- Cs2PdTe2 (Immm): vdW-DF average electron effective mass 0.65 m0
- InB4P2As3 (Imm2): SCAN V/N 15 Å^3/atom
- Mo2CrNbN4 (P-3m1): GGA-PBEsol V/N 10 Å^3/atom
- B2O3-I: MACE-MPA-0 (machine-learned potential) V/N 10 Å^3/atom; vs expt.: volume = 9.05 Å³/atom (diffraction)
- CoAlCl6 (C2/c): rev-vdW-DF2 energy difference ΔE with respect to the C2 ordered configuration 0.701 meV atom⁻¹
- PNO2F6 (C2/m): HSE06+D3 calculated band gap 5.7 eV
- Ca2HgO3 (P-3m1): PBEsol+D3(BJ) (remark: doubtful: the cell is unstable against strain in DFT) elastic tensor component C44 18.36 GPa, polycrystalline Poisson's ratio ν (Hill average) 0.383, longitudinal wave velocity of the polycrystalline aggregate 5.037 km s⁻¹, polycrystalline shear wave velocity 2.196 km s⁻¹, Debye temperature ΘD from the average sound velocity 311.0 K
- SrVF6 (Fm-3m): PET-OMat-S (machine-learned potential) (remark: without LO-TO splitting) maximum zone-center phonon frequency (no LO-TO splitting) 611 1/cm
- ordered AgGaSe1.75Te0.25 (P3m1), fixed In4Ga4Se7Te cell: rev-vdW-DF2 density of states within about 0.4 eV of the Fermi energy 0.702 states/eV per atom
- GeSiC (Ima2), P = 9 GPa: WC density of states within about 0.2 eV of the Fermi energy 0.355 states/eV per atom
- SrLiBi (P-6m2): r²SCAN calculated band gap 0.5 eV
- MoRu4Co3 (Cmm2), P = 1.5 GPa: OFR2 density of states within about 0.2 eV of the Fermi energy 1.014 states/eV per atom, spin polarisation of the electronic states near the Fermi level -2.76 %, maximum site-projected spin moment 0.921 μB
- Au3PTe2S2 (Pc): HSE calculated smallest direct gap 1.135 eV
- MoIr2 (P6/mmm): HSE calculated band gap 0.0 eV
- rock salt VN (Fm-3m), P = 8 GPa: r2SCAN-L density of states within about 0.2 eV of the Fermi energy 0.833 states/eV per atom, average Fermi velocity 4.283 10⁵ m/s
- LaLuO3 (P3m1), -1.6% (11-20) biaxial strain: GGA-PBEsol strain-induced change in total energy 3.825 meV atom⁻¹, average of the two in-plane principal stresses (tension taken as positive) -2.560 GPa